NaInBi (space group P4/nmm); r²SCAN+rVV10; E_f -0.21 eV/atom
Ho₆IrO₁₂ (space group R3̄), (0001) slab; r²SCAN; γ_surf 0.96 J m-2
NaCl-type CaTe, temperature: 300; r²SCAN; κ_ph ∥ c (300 K, BTE, r2SCAN) 10.01 W/mK
Li₂Cu₅Be₆ (space group R3̄m); r²SCAN; cell volume per atom 10.1 A^3/atom
WTe₂ (space group P6₃/mmc); HSE06+D3; theoretical direct band gap 1.36 eV; density 10.56 g/cm³; energy relative to competing phases -121 meV per atom; vs experiment: WTe2 (Pmn21): density = 9.43 g/cm³
K₃VO₄ (space group Pnma); r²SCAN+rVV10; compression modulus 41 GPa
Tb₄Mn₃GeO₁₄ (space group R3̄m); HSE (remark: 4f levels left out); theoretical bandgap energy 2.98 eV
Ac₃O₄ (space group I4̄3d); r²SCAN+rVV10; maximum local magnetic moment 0.06 μ_B; saturation magnetisation μ_0M_s 0.09 T; modulus of the electron spin polarization P(E_F) 67 %
AgCl (space group P6₃/mmc); r²SCAN; compression modulus 51 GPa; vs experiment: AgCl (Fm-3m): bulk modulus = 44 GPa
PbMnO₃ (space group Fd3̄m), temperature: 300; Boltzmann equation in PET-OMat, on a structure that the potential relaxed and DFT didn't; MLIP-predicted mean relative line width of the phonon modes at room temperature from the Peierls-Boltzmann equation 11.71 %
PtZrO₄ (space group Cmmm); r²SCAN; E_f -2.12 eV/atom
Y₃CNS (space group P3m1); HSE; cell volume per atom 17.4 A^3/atom